DFT results

| Formula | Space group | System | Method | Remark | Result | measured |
|---|---|---|---|---|---|---|
| GeBi2Te4 | R3m, No. 160 | two-dimensional (2D) nanosheet, 1-layer | r²SCAN | doubtful | ionization potential 5.4 eV | - |
| CsMn2P2(101) surface | I4/mmm, No. 139 | slab thickness = 11.1 Å | GGA-PBE | - | density of states within about 0.2 eV of the Fermi level 0.564 states/eV per atom; spin polarisation near the Fermi level -47.97 %; largest spin moment on one atom 2.933 μB | - |
| TiVSiGe | Pm, No. 6 | zinc dopant on a germanium site, (010) biaxial strain ε∥ = -0.8% (ordered-cell indexing), 1 of 6 sublattice sites | GGA-PBEsol | - | substitution energy 0.3 eV | - |
| IrPtGeSi | P21/m | (010) surface, 3.6 Å film | PET-OMat-S (machine-learned potential) | - | surface energy 1.1 J/m² | - |
| In | - | film with its surfaces parallel to the (0001) planes, roughly 14 Å in thickness, outermost In sites occupied by Ge | GGA-PBE | doubtful | density of states within about 0.2 eV of the Fermi level 0.516 states/eV per atom | - |
| ordered ThSi0.5Ge0.5 | Pmc2_1, No. 26 | - | GGA-PBEsol | without LO-TO splitting | highest zone-center phonon frequency 271 cm⁻¹ | - |
| As2Si3O9 | P63/m | - | PBE+D3(BJ) | - | lattice constant a 6.832 Å; lattice constant c 9.346 Å; density 3.324 g/cm³; mean distance to the nearest neighbour 1.660 Å; mean spacing of the layers 4.673 Å | - |
| Si3CGe2 | I-4m2, No. 119 | neutral vacancy on the carbon sublattice, 30 atoms per supercell, pure elements as reference | GGA-PBEsol | - | formation energy 0.2 eV | - |
| Mo | Im-3m | - | LDA (VWN) | - | computed band gap 0.0 eV | band gap = 0 eV (a metal, no gap) |
| InGa3TeSe3 | P3m1 | Bi substituting for Te, 1 in 4 | r2SCAN+D3(BJ)-ATM | doubtful: the moment doesn't fit the electron count, so bands are partly filled on this k-mesh | net spin moment of the cell 0.726 μB; largest spin moment on one atom 0.192 μB | - |
| TiRh | R-3m | (11-20) surface, 10.2 Å film | GGA-PBE | - | density of states within about 0.2 eV of the Fermi level 1.061 states/eV per atom | - |
| NbMo3Se5Te3 | P3m1, No. 156 | arsenic dopant on a selenium site (site 4 of 5), doped with 20% arsenic | GGA-PBE | - | net spin moment of the cell 0.000 μB; largest spin moment on one atom 0.000 μB | - |
| ScNbSiGe | Pmc21 | (010) surface, 5.2 Å film | MACE-MPA-0 (machine-learned potential) | - | surface energy 1.7 J/m² | - |
| Hf2AuAl3 | R-3m | neutral Al vacancy, 24-atom cell, from the pure elements | LDA | - | formation energy 2.5 eV | - |
| SnO | Pmn2_1, No. 31 | two-dimensional (2D) nanosheet, 1-layer | PBE0@PBE | - | computed smallest direct gap 4.304 eV | bulk SnO (P4/nmm): smallest direct gap = 2.27 eV |
| Hf5GaSn3 | P63/mcm | Sc substituting for Hf (8-fold site), 1 in 20 | MACE-MPA-0 (machine-learned potential) | - | substitution energy -0.3 eV | - |